{"formula": "trigonal Ga₂HfS₄", "sg": "P3m1, No. 156", "xc": "DD-RSH-CAM with spin-orbit coupling", "calculated band gap Eg [eV]": 1.71}
{"formula": "Mg5Zn14ScO(OH)20F19", "sg": "P1", "xc": "HSE06 hybrid DFT", "calculated band gap Eg [eV]": 5.29}
{"formula": "hexagonal CuAuGa₂O₄", "sg": "P6̄m2, No. 187", "xc": "HSE06 hybrid DFT", "calculated band gap Eg [eV]": 1.49}
{"formula": "Sr5Sn2As6", "sg": "Pbam", "xc": "G0W0 with spin-orbit coupling", "calculated band gap Eg [eV]": 0.88}
{"formula": "Li2BeO2", "sg": "I-42d", "xc": "HSE06 hybrid DFT", "calculated band gap Eg [eV]": 7.48}
{"formula": "NiIn16Sn16O55", "sg": "P-43m", "xc": "HSE06 hybrid DFT", "calculated band gap Eg [eV]": 1.73}
{"formula": "zircon-type tantalum orthoborate", "xc": "r2SCAN meta-GGA", "calculated band gap Eg [eV]": 4.04}
{"formula": "monoclinic DyY₃S₆", "sg": "P2₁/m, No. 11", "xc": "r²SCAN+rVV10", "remark": "4f levels left out", "calculated band gap Eg [eV]": 1.42}
{"formula": "monoclinic ZrTe₃ (zirconium tritelluride)", "sg": "C2/m, No. 12", "xc": "r²SCAN+D4", "calculated band gap Eg [eV]": 0.00, "expt.": "ZrTe3 (monoclinic, P21/m): band gap 0 eV (a metal, no gap)"}
{"formula": "tetragonal Cs₂TaNbN₄", "sg": "I4̄, No. 82", "xc": "HSE06 hybrid DFT", "calculated band gap Eg [eV]": 2.89}
{"formula": "Ga2Ti43O22", "sg": "P3m1", "xc": "r2SCAN meta-GGA", "calculated band gap Eg [eV]": 0.00}
{"formula": "rhombohedral Ag₃InF₆", "sg": "R3̄, No. 148", "xc": "r²SCAN+rVV10", "calculated band gap Eg [eV]": 1.25}
{"formula": "rhombohedral CuIn₃₁P₃₁I", "sg": "R3m, No. 160", "xc": "HSE06 hybrid DFT", "calculated band gap Eg [eV]": 1.21}
{"formula": "triclinic Rb₂₇Li₅Si₃₂", "sg": "P1, No. 1", "xc": "HSE06 hybrid DFT", "calculated band gap Eg [eV]": 2.06}
{"formula": "triclinic Hf₇ZrO₁₆", "sg": "P1̄, No. 2", "xc": "HSE06 hybrid DFT", "calculated band gap Eg [eV]": 5.59}
{"formula": "monoclinic Cd₂RuCl₆", "sg": "C2/m, No. 12", "xc": "G0W0 with spin-orbit coupling", "calculated band gap Eg [eV]": 3.09}
{"formula": "kyanite-type Al2GeO5", "sg": "P-1", "case": "start: r²SCAN", "xc": "GW (G0W0 from r²SCAN)", "calculated band gap Eg [eV]": 7.44}
{"formula": "monoclinic KBC₆H₂", "sg": "C2/m, No. 12", "xc": "HSE06 hybrid DFT", "calculated band gap Eg [eV]": 1.26}
{"formula": "tetragonal SrZnSn₂O₆", "sg": "P4₂/nmc, No. 137", "xc": "HSE06 hybrid DFT", "calculated band gap Eg [eV]": 3.13}
{"formula": "triclinic LiCr₄Rh(CO)₂₀(C₂HNF₂)₃(CN)F₂", "sg": "P1, No. 1", "xc": "HSE06 hybrid DFT", "calculated band gap Eg [eV]": 1.93}
{"formula": "rhombohedral Sr₄RuO₆", "sg": "R3̄c, No. 167", "xc": "r²SCANh", "calculated band gap Eg [eV]": 1.53}
{"formula": "Cs2TeBrClF4", "sg": "P21/c", "xc": "HSE06 hybrid DFT", "calculated band gap Eg [eV]": 4.60}
{"formula": "orthorhombic Al₂SbAs", "sg": "Pmm2, No. 25", "xc": "G0W0 with spin-orbit coupling", "calculated band gap Eg [eV]": 1.43}
{"formula": "CaMg30CrO32", "sg": "P4/mmm", "xc": "r²SCAN+U", "calculated band gap Eg [eV]": 1.64}
{"formula": "NaBiS2", "sg": "Fd-3m", "xc": "DD-RSH-CAM with spin-orbit coupling", "calculated band gap Eg [eV]": 1.95, "expt.": "NaBiS2 (alloy, Fm-3m): band gap 1.4 eV (nanostructure, optical absorption)"}
{"formula": "monoclinic CaSiO₃ (monocalcium silicate)", "sg": "C2/c, No. 15", "xc": "HSE06 hybrid DFT", "calculated band gap Eg [eV]": 6.59}
{"formula": "delafossite-type copper tantalum nitride", "xc": "HSE06 hybrid DFT", "calculated band gap Eg [eV]": 1.53, "expt.": "optical gap 1.5 eV (powder, diffuse reflectance)"}
{"formula": "trigonal Ag₄Ti₃S₈", "sg": "P3m1, No. 156", "xc": "HSE06 hybrid DFT", "calculated band gap Eg [eV]": 0.09}
{"formula": "orthorhombic Sr₈Ag₇Cu(AsO₄)₈", "sg": "Cmm2, No. 35", "xc": "r²SCANh", "calculated band gap Eg [eV]": 1.86}
{"formula": "orthorhombic MoNiPt", "sg": "Pmmn, No. 59", "xc": "r2SCAN meta-GGA", "calculated band gap Eg [eV]": 0.00}
{"formula": "triclinic Ag₁₅MgSiP₁₅N₃₂", "sg": "P1, No. 1", "xc": "r²SCANh", "calculated band gap Eg [eV]": 3.13}
{"formula": "monoclinic YSnF₇", "sg": "P2₁, No. 4", "xc": "HSE06 hybrid DFT", "calculated band gap Eg [eV]": 7.49}